With rev-vdW-DF2, we obtain for ordered GaSe0.625S0.375 in P3m1, #156 (ε_biax = +2% in the (0001) plane, all other strains zero) a strain energy of 6.165 meV atom⁻¹ and an average in-plane stress (tensile positive) of 2.213 GPa.
With PET-OMat-S (machine-learned potential), we obtain for LaCoH5 in Immm, #71 a volume per atom of 8.8 Å^3/atom.
Calculations on B2 TiCo in Pm-3m with r2SCAN yield a density of electronic states g(E) within roughly 0.2 eV on either side of the Fermi level of 0.605 states/eV per atom, a mean carrier speed at the Fermi energy of 4.168 10⁵ m/s, a spin polarization near the Fermi level of 64.72 %, a G_H of 87.45 GPa, a Hill-averaged Young's modulus of 222.0 GPa and a C11 of 272.6 GPa. When it is measured, the shear modulus is 54 GPa, the Young's modulus is 143 GPa and the C11 is 203 GPa (rectangular parallelepiped resonance).
With r2SCAN+D3(BJ), we obtain for WSSe in Pm, #6 (+1.5% uniaxial deformation along [001]) a directionally averaged hole effective mass (harmonic mean) of 0.780 m0.
With PBEsol, we obtain for TiNbCo4 in P4122, #91 a density of electronic states g(E) within roughly 0.4 eV on either side of the Fermi level of 1.440 states/eV per atom, a spin polarization near the Fermi level of -6.40 %, a largest local magnetic moment (spin contribution) of 0.247 μB and an energy relative to the ordered F-43m structure of 1.044 meV atom⁻¹.
With LDA, we obtain for CsCrTe2 in R3m, #160 (under 0.5 GPa) a net magnetic moment μ of 0.75 Bohr magnetons per atom.
Calculations on HfSnMnN in Cmcm, #63 with HISS yield a density of electronic states g(E) within roughly 0.2 eV on either side of the Fermi level of 0.428 states/eV per atom.
With r2SCAN, we obtain for PbZn4S3Te2 in I4/mmm, #139 a D_calc of 6.283 g/cm3, a mean nearest-neighbor separation of 2.584 Å, an a of 3.960 Å, a c-axis lattice parameter of 27.65 Å and an average Zn-site bond length (6 nearest neighbors) of 2.792 Å.
With r2SCAN, we obtain for Ti2Si3 in P-4c2 a volume per atom of 16.7 Å^3/atom.
Calculations on Co2Pd2Fe3 in I4mm, #107 with PBEsol yield a D_calc of 9.683 g/cm3, a mean nearest-neighbor separation of 2.453 Å, an a of 2.749 Å, a c-axis lattice parameter of 22.61 Å and an average Fe-site bond length (12 nearest neighbors) of 2.574 Å.
With r2SCAN, we obtain for ZrW2 in Fd-3m a density of electronic states g(E) within roughly 0.2 eV on either side of the Fermi level of 0.396 states/eV per atom, a G_H of 93.66 GPa, a Hill-averaged Young's modulus of 246.6 GPa, a C11 of 332.4 GPa, a C12 of 170.0 GPa and a C44 of 103.0 GPa.
Calculations on Mg2YSbO6 in R3, #146 (strained +3.6% in shear between [0001] and [1-100]) with HSE06+BSE yield an electron–hole binding energy of the lowest direct excitonic state of 0.729 eV, an excitation energy of the lowest-lying bright excitonic state of 4.982 eV and an index of refraction n at a wavelength of 589 nm accounting for electron-hole attraction of 1.962.